Calculated properties

Experimentally, unstrained Co2GeMn (Fm-3m) has a saturation moment per atom of 1.272 μB (polycrystal, saturation magnetisation from M-H loops at 5 K). At the LDA level, full-Heusler Co$_2$GeMn (+2% biaxial strain in the (111) plane) shows a magnetic moment of 1.3 Bohr magnetons per atom. According to MS-B86bl, Fe$_4$Ga$_2$Ni in No. 166 (-0.75% biaxial strain in the (0001) plane) has a magnetic moment of 1.3 Bohr magnetons per atom. At the r²SCAN level, FePbGe in P42/mcm shows a magnetic moment of 0.9 Bohr magnetons per atom. According to GGA-PBEsol, Fe$_2$Ni$_7$ in No. 189 has a magnetic moment of 1.0 Bohr magnetons per atom. At the v2-sregTM level, AlMn$_5$Si$_2$ in No. 139 shows a magnetic moment of 0.7 Bohr magnetons per atom. At the r²SCAN level, BaCoHO$_2$ in No. 123 shows a magnetic moment of 0.5 Bohr magnetons per atom. According to r²SCAN, C10H10FeN4O10 in P-1 has a magnetic moment of 0.1 Bohr magnetons per atom. Experiment gives FeCo2Ge (Fm-3m) a saturation moment per atom of 1.42 μB (polycrystal, saturation magnetisation at 5 K). According to LDA, Heusler FeCo2Ge in Fm-3m has a magnetic moment of 1.2 Bohr magnetons per atom. According to HSE, CdMnS$_2$ in No. 8 (+1% biaxial strain in the (100) plane, other dimensions held) has a magnetic moment of 0.0 Bohr magnetons per atom. According to OFR2, ordered Ta$_{0.5}$Nb$_{0.5}$Co$_3$ in No. 25 has a magnetic moment of 0.7 Bohr magnetons per atom. At the r²SCAN level, FeHf$_2$Re$_3$ in No. 166 shows a magnetic moment of 0.5 Bohr magnetons per atom. According to HSE, Au$_2$CoO$_2$Se$_2$Sr$_2$ in No. 139 has a magnetic moment of 0.3 Bohr magnetons per atom. At the LDA (VWN) level, AlAu$_4$U in No. 216 shows a magnetic moment of 0.5 Bohr magnetons per atom. According to WC, AlCoNi$_2$ in No. 123 has a magnetic moment of 0.4 Bohr magnetons per atom. At the LDA level, Fe$_{13}$Ga$_3$ in No. 38 (at 10 GPa) shows a magnetic moment of 1.7 Bohr magnetons per atom. At the MS2 level, Au$_7$V$_5$ in No. 12 shows a magnetic moment of 0.9 Bohr magnetons per atom. According to TASK, Mn4CuAl5 in P4/mmm has a magnetic moment of 1.3 Bohr magnetons per atom. At the r²SCAN level, AuMnPd$_4$ in No. 2 shows a magnetic moment of 0.0 Bohr magnetons per atom. According to GGA-PBEsol, BaK$_2$MnO$_8$V$_2$ in No. 164 (+2% biaxial strain in the (11-20) plane, other dimensions held) has a magnetic moment of 0.4 Bohr magnetons per atom. According to r²SCAN, La3Fe2N6 in I4/mmm (on the lattice of La3V2N6) has a magnetic moment of 0.6 Bohr magnetons per atom. According to LDA, NpRu2 in Fd-3m has a magnetic moment of 0.9 Bohr magnetons per atom. According to r²SCAN-L, CaMn$_2$NP in No. 63 has a magnetic moment of 0.5 Bohr magnetons per atom. According to r²SCAN, AgCo$_3$Fe in No. 63 has a magnetic moment of 1.6 Bohr magnetons per atom. At the r²SCAN level, CoCu$_4$In$_3$ in No. 156 shows a magnetic moment of 0.2 Bohr magnetons per atom. According to SCAN+rVV10, Co$_3$Fe$_3$Pt$_2$ in No. 166 has a magnetic moment of 2.0 Bohr magnetons per atom. At the GGA-PBEsol level, RuPtCoAl3 in P4mm (+3% biaxial strain in the (001) plane, other dimensions held) shows a magnetic moment of 0.1 Bohr magnetons per atom. According to HISS, CsFeI$_3$ in No. 194 (spins ferromagnetic) has a magnetic moment of 0.8 Bohr magnetons per atom. At the HSE level, V4HgO10 in Amm2 (on the lattice of V4ZnO10) shows a magnetic moment of 0.1 Bohr magnetons per atom. According to r²SCAN, Cd4MnPd5 in P4/mmm (remark: not the ground state) has a magnetic moment of 0.5 Bohr magnetons per atom. At the PBEsol+SOC level, Al$_2$Fe$_2$Y in No. 139 shows a magnetic moment of 0.5 Bohr magnetons per atom. At the r²SCAN level, AgMnS$_4$Ti in No. 74 (+3% biaxial strain in the (001) plane) shows a magnetic moment of 0.0 Bohr magnetons per atom. According to HSE, AgCo$_4$Ni$_3$ in No. 156 (remark: doubtful: the run may have ended in a false, metastable or unconverged electronic or spin state) has a magnetic moment of 1.3 Bohr magnetons per atom.